DFT results

## ZnHgS$_2$ [No. 26]
GGA-PBEsol results
E$_f$: -0.50 eV atom⁻¹

## Sc2InS [R3m]
GGA-PBEsol results
room-temperature resistivity: 27.4 μΩ-cm

## Zr$_3$MgSr$_2$N$_6$ [No. 12]
LDA results
theoretical E$_g$: 0.51 eV

## KS$_8$ [No. 139]
HISS results
DOS within ~0.2 eV of E$_F$: 0.492 states/eV per atom

## MgZn3O4 [Cmmm], -3.6% uniaxial strain along [100]
rigid-ion Morse (force field) results
atomic volume: 9.0 A^3/atom

## NiP [Cmcm]
PBEsol+DMFT results
theoretical E$_g$: 0.00 eV

## Au$_3$N [No. 221]
MN15-L results
theoretical smallest valence-to-conduction band gap at the same k-point: 1.393 eV

## Cu$_2$Ni$_6$C [No. 225], fixed Ni$_6$Zn$_2$C cell
GGA-PBEsol results
DOS within ~0.2 eV of E$_F$: 1.081 states/eV per atom

## NbTaN$_2$ [No. 51]
HSE results
remark: without LO-TO splitting
highest-frequency Γ mode without LO–TO splitting: 702 cm^-1

## BaSrS₂O₆ [R-3, No. 148], with the lattice vectors of BaSrSe₂O₆
HISS results
theoretical smallest valence-to-conduction band gap at the same k-point: 6.589 eV

## perovskite-type Rh$_3$LaB
PET-OMAD-S (machine-learned potential) results
atomic volume: 15.2 A^3/atom
experimental value: volume = 15.27 Å³/atom (diffraction)

## PbAg$_2$MgSe$_4$ [No. 121]
GGA-PBEsol results
E$_f$: -0.35 eV atom⁻¹

## SnCa$_2$GeSe$_4$ [No. 10]
MACE-MPA-0 (machine-learned potential) results
E$_f$: -1.12 eV atom⁻¹

## L12 Au$_3$Ni
HSE12s results
lowest zone-centre optic mode frequency (negative when imaginary): 89.56 cm^-1

## Co$_5$W [No. 189]
AM05 results
theoretical E$_g$: 0.00 eV

## BaIrH6 [R-3m]
r²SCAN results
net spin moment: 0.12 μB/atom

## MoGe [No. 198]
AM05 results
atomic volume: 15.0 A^3/atom

## ZnNa$_4$As$_2$ [No. 166], -2.4% biaxial strain in (0001), no Poisson relaxation
PET-MAD-S 1.6 (machine-learned potential) results
lowest zone-centre optic mode frequency (negative when imaginary): 37.45 cm^-1

## Al$_2$CuAgSe$_4$ [No. 121]
GGA-PBEsol results
E$_f$: -0.56 eV atom⁻¹

## chalcopyrite MgSiAs2 [I-42d], +3% biaxial strain in the (001) plane
r2SCAN+D3(BJ) results
atomic volume: 23.3 A^3/atom

## TaS$_2$ [No. 166], [11$\bar{2}$0], [1$\bar{1}$00] shear strain component = +6.75%
vdW-DF2 results
remark: without LO-TO splitting
highest-frequency Γ mode without LO–TO splitting: 345 cm^-1
experimental value: unstrained TaS2 (2H, P63/mmc): highest zone-centre phonon = 400 cm⁻¹ (Raman spectroscopy)

## InScLaMg [No. 216]
HSE results
remark: without LO-TO splitting
highest-frequency Γ mode without LO–TO splitting: 215 cm^-1

## InLiTe$_2$ [No. 164]
r2SCAN+rVV10 results
atomic volume: 26.8 A^3/atom

## IrO$_2$ [No. 136], [100], [001] shear strain component = +1.12%
LDA results
DOS within ~0.2 eV of E$_F$: 0.481 states/eV per atom

## Cu$_2$SrTe$_2$ [No. 139], +1.2% uniaxial strain parallel to [100]
HSE results
theoretical E$_g$: 1.13 eV

## Al$_3$GaAs$_3$Sb [No. 156]
B1WC results
atomic volume: 24.0 A^3/atom

## Zn$_2$CdMgS$_4$ [No. 8]
r²SCAN results
atomic volume: 21.7 A^3/atom

## Cu2MoBr6 [R-3]
rVV10 results
DOS within ~0.2 eV of E$_F$: 0.531 states/eV per atom
spin polarization around the Fermi energy: 97.86 %
largest local spin magnetic moment μ$_{spin}$: 1.793 μB

## Cu$_8$Ni$_2$IrCo [No. 139]
r2SCAN+rVV10 results
atomic volume: 11.4 A^3/atom

## GaSe [C2/m]
r2SCAN+D3(BJ) results
density: 4.996 g/cc
average nearest-neighbor distance: 2.436 angstrom
a-axis lattice constant: 16.62 angstrom
lattice constant b: 3.760 angstrom
c-axis lattice parameter: 9.823 angstrom
∠(a, c) of the conventional cell: 104.9 degrees
experimental value: GaSe (hexagonal): density = 5.03 g/cm³ (300 K)

## Ni$_2$ZrP$_2$ [No. 139]
HSE results
lowest zone-centre optic mode frequency (negative when imaginary): 153.6 cm^-1

## cubic perovskite MoBaO$_3$, under biaxial strain of +2.4% in the (001) plane
HSE results
atomic volume: 13.3 A^3/atom